{"formula": "Sc4GeSe3", "sg": "Fmmm", "xc": "r2SCAN meta-GGA", "density of states within about 0.4 eV of the Fermi level [states/eV per atom]": 0.408}
{"formula": "KNp2Se6", "sg": "Immm", "xc": "r2SCAN meta-GGA", "volume [Å³/atom]": 28.6, "experiment": "volume = 26.72 Å³/atom (296 K, diffraction)"}
{"formula": "Hf2PtGe", "sg": "P2_1/m", "xc": "DFT (PBEsol)", "volume [Å³/atom]": 18.5}
{"formula": "Sc4AuCu2Ga", "sg": "R-3m", "xc": "r2SCAN meta-GGA", "density of states within about 0.2 eV of the Fermi level [states/eV per atom]": 0.656, "shear modulus (Hill average) [GPa]": 44.48, "Young's modulus (Hill average) [GPa]": 116.0, "elastic constant C11 [GPa]": 169.0, "elastic constant C12 [GPa]": 68.98, "elastic constant C13 [GPa]": 58.02}
{"formula": "Ba2HfTaO6", "sg": "P4/mmm", "xc": "DFT-LDA", "volume [Å³/atom]": 13.6}
{"formula": "ilmenite-type MgGeO3", "sg": "R-3", "case": "-1.5% uniaxial strain along [1-100]", "xc": "r2SCAN meta-GGA", "hole mass (harmonic mean over directions) [m_e]": 1.583, "energy relative to the unstrained cell [meV/atom]": 2.332, "uniaxial stress, positive in tension [GPa]": -4.821}
{"formula": "LaCo", "sg": "P63/mmc", "case": "-0.5% biaxial strain in the (0001) plane", "xc": "MACE-MPA-0 (machine-learned potential)", "volume [Å³/atom]": 22.3}
{"formula": "In2HfSiO7", "sg": "Cm", "case": "-0.8% uniaxial strain along [001]", "xc": "GW (G0W0 from HSE06)", "calculated smallest direct gap [eV]": 5.232}
{"formula": "ZrMo2S8", "sg": "P-3m1", "xc": "mTASK", "calculated smallest direct gap [eV]": 1.129}
{"formula": "MgFeSn", "sg": "P4/nmm", "case": "spins parallel", "xc": "WC", "calculated band gap [eV]": 0.00}
{"formula": "GdSbO4", "sg": "I41/a", "xc": "HSE06 hybrid DFT", "remark": "doubtful", "hole mass (harmonic mean over directions) [m_e]": 1.290}
{"formula": "Fe2Pt3Pd2", "sg": "C2/m", "case": "spins parallel", "xc": "WC", "magnetic moment [μB/atom]": 1.02}
{"formula": "hexagonal YSi2", "case": "+1% uniaxial strain along [0001]", "xc": "SevenNet-l3i5 (machine-learned potential)", "volume [Å³/atom]": 19.4, "experiment": "unstrained YSi2 (P6/mmm): volume = 17.53 Å³/atom (diffraction)"}
{"formula": "Pb2ZrTiO6", "sg": "Fm-3m", "xc": "DFT (PBEsol)", "bulk modulus [GPa]": 180, "experiment": "PbZr0.5Ti0.5O3 (alloy): bulk modulus = 76 GPa (ceramic, sample possibly porous)"}
{"formula": "BaCaHf2O6", "sg": "Fm-3m", "xc": "r2SCAN+rVV10", "remark": "doubtful", "hole mass (harmonic mean over directions) [m_e]": 1.288}
{"formula": "RuPN", "sg": "P2_1/c", "xc": "N12", "remark": "doubtful: it includes the strain energy of another functional's geometry", "formation energy [eV/atom]": -0.04}
{"formula": "TiSTe", "sg": "P3m1", "case": "+3.6% biaxial strain in the (0001) plane, other dimensions held", "xc": "rev-vdW-DF2", "calculated band gap [eV]": 0.00}
{"formula": "Ta3Ir4Ag", "sg": "P4/mmm", "xc": "N12-SX", "density of states within about 0.2 eV of the Fermi level [states/eV per atom]": 0.503}
{"formula": "NbSe2Cl2", "case": "two-dimensional structure, +1% uniaxial strain in its plane, at right angles to a shortest lattice vector", "xc": "HSE06 hybrid DFT", "calculated band gap [eV]": 2.13}
{"formula": "CaAgTeF", "sg": "P4/nmm", "case": "+0.5% uniaxial strain along [001]", "xc": "HSE06 hybrid DFT", "mean transverse strain [%]": -0.151}
{"formula": "Li3AsSSe3", "sg": "Amm2", "case": "Cm order with 42% unlike pairs", "xc": "DFT (PBEsol)", "formation energy [eV/atom]": -0.57}
{"formula": "B4P3As", "sg": "R3m", "xc": "DFT (PBEsol)", "electron effective mass [m_e]": 0.31}
{"formula": "FeIr4In3", "sg": "P4/mmm", "xc": "r2SCAN-L", "volume [Å³/atom]": 16.3}
{"formula": "C8H12N4", "sg": "P-1", "xc": "r2SCAN+D3(BJ)", "volume [Å³/atom]": 9.3, "experiment": "volume = 9.86 Å³/atom (183 K, diffraction)"}
{"formula": "Ti7Mn2", "sg": "C2/m", "xc": "r2SCAN meta-GGA", "lattice constant a [Å]": 10.08, "lattice constant b [Å]": 3.040, "lattice constant c [Å]": 9.598, "density [g/cm³]": 5.315, "mean distance to the nearest neighbour [Å]": 2.526, "β of the conventional cell [°]": 109.0}
{"formula": "anti-K2NiF4-type Ca4Bi2O", "xc": "r2SCAN meta-GGA", "calculated band gap [eV]": 1.20}
{"formula": "Hf3Ru2Ni", "sg": "I4/mmm", "case": "I4/mmm order with 56% unlike pairs", "xc": "r2SCAN meta-GGA", "density [g/cm³]": 13.30, "mean distance to the nearest neighbour [Å]": 2.755, "lattice constant a [Å]": 4.529, "lattice constant c [Å]": 19.39}
{"formula": "Ca3Cu2O5", "sg": "Immm", "case": "-0.5% biaxial strain in the (010) plane", "xc": "r2SCAN meta-GGA", "density of states within about 0.2 eV of the Fermi level [states/eV per atom]": 0.219, "energy relative to the unstrained cell [meV/atom]": 0.588, "mean in-plane stress, positive in tension [GPa]": -1.209}
{"formula": "Rb2HfClBr5", "sg": "I4mm", "xc": "DFT (PBEsol)", "remark": "doubtful: two programs disagree under PBEsol", "volume [Å³/atom]": 32.4}
{"formula": "CaIrRhO6", "sg": "P-31m", "xc": "HSE06 hybrid DFT", "calculated band gap [eV]": 0.00}
{"formula": "NaSc2BiO6", "sg": "R3", "xc": "DFT-LDA", "volume [Å³/atom]": 12.2}
{"formula": "Co3Ni", "sg": "P-6m2", "case": "+0.5% biaxial strain in the (0001) plane", "xc": "DFT (PBEsol)", "volume [Å³/atom]": 10.5}